CsMg2P3O10 (Pbcn): theory against experiment

Volume. Calculations give 14.82 Å³/atom with r2SCAN. Measurements give 14.72 Å³/atom (293 K, diffraction).